DFT results

Eu2AgCuP2 (P-6m2) by GGA-PBEsol -> lattice parameter a 4.157 Å, cell length c 7.914 Å, density ρ 7.534 g/cm³, average nearest-neighbor distance ⟨d_NN⟩ 2.626 Å
WTaC (P3m1, no. 156) by GGA-PBE -> lattice parameter a 3.100 Å, cell length c 4.781 Å, density ρ 15.73 g/cm³, average nearest-neighbor distance ⟨d_NN⟩ 2.151 Å
ZnNdSbO (P4/nmm, no. 129), biaxial ε_∥ = +0.75%, (001) plane by DFT-LDA -> lattice parameter a 4.082 Å, cell length c 9.247 Å, density ρ 7.488 g/cm³, average nearest-neighbor distance ⟨d_NN⟩ 2.490 Å, minimum distance from O to its nearest neighbors 2.303 Å, longest O bond length in the first coordination shell 2.303 Å; vs experiment: unstrained ZnNdSbO (ZrCuSiAs type, tetragonal, P4/nmm): a = 4.159, c = 9.454 Å (300 K, X-ray diffraction)
Nb (Im-3m) by GGA-PBEsol -> lattice parameter a 3.267 Å, density ρ 8.850 g/cm³, average nearest-neighbor distance ⟨d_NN⟩ 2.829 Å, minimum distance from Nb to its nearest neighbors 2.829 Å, longest Nb bond length in the first coordination shell 2.829 Å; vs experiment: a = 3.301 Å (cubic), density = 8.57 g/cm³ (cubic, 298 K)
In2Ti3Zr3C2 (P-4m2, no. 115), biaxial ε_∥ = +0.75%, (001) plane by GGA-PBE -> lattice parameter a 4.458 Å, cell length c 8.780 Å, density ρ 6.386 g/cm³, average nearest-neighbor distance ⟨d_NN⟩ 2.375 Å, minimum distance from Zr to its nearest neighbors 2.229 Å, longest Zr bond length in the first coordination shell 2.273 Å
MgZnO2 (P3m1), at 10 GPa by GGA-PBE -> lattice parameter a 3.236 Å, cell length c 5.045 Å, density ρ 4.417 g/cm³, average nearest-neighbor distance ⟨d_NN⟩ 1.949 Å, minimum distance from Mg to its nearest neighbors 1.938 Å, longest Mg bond length in the first coordination shell 1.957 Å
La8N4S3Se3 (Pm, no. 6), biaxial ε_∥ = -0.75%, (001) plane by GGA-PBEsol -> lattice parameter a 6.999 Å, b-axis length 4.014 Å, cell length c 15.48 Å, density ρ 5.729 g/cm³, average nearest-neighbor distance ⟨d_NN⟩ 2.562 Å, minimum distance from N to its nearest neighbors 2.330 Å
Zn2CdMgO4 (P3m1, no. 156), biaxial ε_∥ = +0.75%, (0001) plane by GGA-PBEsol -> lattice parameter a 3.341 Å, cell length c 10.73 Å, density ρ 5.305 g/cm³, average nearest-neighbor distance ⟨d_NN⟩ 1.994 Å, minimum distance from Cd to its nearest neighbors 2.144 Å, longest Cd bond length in the first coordination shell 2.221 Å
NbCrTe2O10 (P4, no. 75) by GGA-PBEsol (remark: doubtful) -> lattice parameter a 6.743 Å
Pd2BaP2 (P4/mmm, no. 123), at 2 GPa by GGA-PBE -> lattice parameter a 4.268 Å, cell length c 5.601 Å, density ρ 6.707 g/cm³, average nearest-neighbor distance ⟨d_NN⟩ 2.630 Å, minimum distance from P to its nearest neighbors 2.417 Å, longest P bond length in the first coordination shell 2.453 Å; vs experiment: Pd2BaP2 (CeMg2Si2 type, P4/mmm) at ambient pressure: a = 4.256, c = 5.647 Å (powder)
Ba2HgB2O6 (R-3m), at 2.5 GPa by GGA-PBE -> lattice parameter a 5.488 Å, cell length c 17.94 Å, density ρ 6.311 g/cm³, average nearest-neighbor distance ⟨d_NN⟩ 1.737 Å, minimum distance from Ba to its nearest neighbors 2.794 Å, longest Ba bond length in the first coordination shell 3.211 Å
beta-tin by GGA-PBEsol -> lattice parameter a 5.829 Å, cell length c 3.163 Å, density ρ 7.339 g/cm³, average nearest-neighbor distance ⟨d_NN⟩ 3.020 Å, minimum distance from Sn to its nearest neighbors 3.020 Å, longest Sn bond length in the first coordination shell 3.163 Å; vs experiment: a = 5.83, c = 3.18 Å (β), density = 7.28 g/cm³ (body-centred tetragonal)